compound  space group  system  measured  theory  remark  result
ordered Cd0.5Zn0.5Te  P3m1  (11-20) facet, 6.8 Å thick layer  -  PET-OMat-S+D3(BJ) (machine-learned potential)  -  specific surface energy 0.4 J m⁻²
GaAlPSb  P3m1  (11-20) surface, 4.1 Å film  -  DFT (PBEsol)  -  specific surface energy 0.5 J m⁻²
RuCoPd2Si8  P2/m  neutral Co on the Pd site (site 1 of 2), 24-site supercell  -  DFT-LDA  -  mean radial displacement of the defect's first coordination shell (positive outward) -0.125 Å; max. displacement of host atoms 0.147 Å
ordered Hf0.5Ti0.5O2  C2  F on the O site (next to 1 Hf and 2 Ti), doped with 25% fluorine  -  DFT (PBEsol)  -  lattice constant a 5.590 Å; lattice parameter b 5.590 Å; c 5.810 Å; average bond length at the dopant site (3 nearest neighbors) 2.097 Å; change in cell volume per atom 4.524 %
BaCaNb2O6  Amm2  -  -  DFT (PBE)  -  density of states within about 0.4 eV of the Fermi energy 0.262 states/eV per atom
InGa3Al2N6  P3m1  S on the N site (site 5 of 6), substitution level 1/18  -  DFT (PBE)  -  lattice constant a 3.260 Å; c 16.23 Å; average bond length at the dopant site (4 nearest neighbors) 2.398 Å; change in cell volume per atom 3.249 %
CaAl2Ge2  P-3m1  -  -  revPBE+D3(BJ)  -  density of states within about 0.2 eV of the Fermi energy 0.110 states/eV per atom
InGa2AlSb4  R3m  (11-20) facet, 11.0 Å thick layer  -  r2SCAN+rVV10  doubtful: it includes the strain energy of another functional's geometry  specific surface energy 0.6 J m⁻²
In  R-3m  neutral In self-interstitial, 27-site supercell  -  r2SCAN meta-GGA  doubtful: the cell, or its vacuum, may be too small for this result  density of states within about 0.4 eV of the Fermi energy 0.461 states/eV per atom
ferroelectric orthorhombic HfO2  -  -  HfO2 (P21/c): volume = 11.53 Å³/atom (diffraction)  r2SCAN meta-GGA  -  cell volume per atom 11 Å3/atom
fluorite-type CoSi2  Fm-3m  (111) facet, 15.3 Å thick layer  CoSi2 (Fm-3m): work function = 4.4 eV (approximate mid-value of reported values)  DFT (PBE)  -  work function φ 5.1 eV
Na2Te  Pnma  P on the Te site, substitution level 1/8  -  DFT (PBE)  -  net spin magnetization integrated over the cell 1 μB; maximum atom-resolved spin moment 0.236 μB
ordered Al0.75In0.25Sb  P-43m  P on the Sb site, substitution level 1/16  -  HSE06 hybrid DFT  -  computed largest spacing between adjacent energy levels near the Fermi level 1.576 eV; computed ε(lowest unoccupied) − ε(highest occupied) 1.576 eV
MgCdF4  Cmmm  (100) surface, 13.9 Å film  -  PET-MAD-S 1.6 (machine-learned potential)  -  specific surface energy 0.7 J m⁻²
HfSn2Se6  C2/m  two-dimensional (2D) nanosheet, 1L nanosheet  -  HSE06@PBE  -  IP 6.3 eV
Cs2SnI6  Fm-3m  (111) surface, 13.3 Å film  Cs2SnI6 (Fm-3m): ionisation energy = 5.92 eV (approximate value, X-ray photoelectron spectroscopy)  PBEsol+D3  -  IP 5.5 eV
InAlAsSb  R3m  neutral H interstitial, 28-atom cell, from the pure elements  -  DFT (PBEsol)  -  defect formation energy 0.5 eV
ordered WS1.5Se0.5  Cm  two-dimensional (2D) nanosheet, thickness of 2 layers  -  HSE06@PBE  -  computed lowest direct bandgap 2.152 eV
A15 Nb3Ga  -  Cd on the Ga site, doped with 25% cadmium  -  DFT (PBEsol)  -  density of states within about 0.4 eV of the Fermi energy 1.205 states/eV per atom
CdI2-type MgI2  -  two-dimensional (2D) nanosheet, thickness of 2 layers  -  DFT-LDA  -  IP 6.4 eV
ordered Ge0.875Si0.125  Pmn2_1  neutral Ge vacancy (site 6 of 7), Ge-rich limit, 32-atom supercell  -  DFT-LDA  doubtful: it includes the strain energy of another functional's geometry  defect formation energy 2.4 eV
NbMo5  Cmmm  (010) surface, 20.0 Å film  -  DFT (PBE)  -  density of states within about 0.2 eV of the Fermi energy 0.645 states/eV per atom
ordered Ge1.5Si1.5N4  Cc  Ga on the Ge site (site 1 of 3), substitution level 1/6  -  DFT (PBEsol)  doubtful  net spin magnetization integrated over the cell 0.499 μB; maximum atom-resolved spin moment 0.089 μB
zinc-blende Si0.5Ge0.5  F-43m  -  -  DFT (PBE)  -  GH 55.29 GPa; Hill Young's modulus EH 133.0 GPa; C11 130.3 GPa; C12 46.73 GPa; C44 66.70 GPa; Poisson's ratio (Hill) 0.203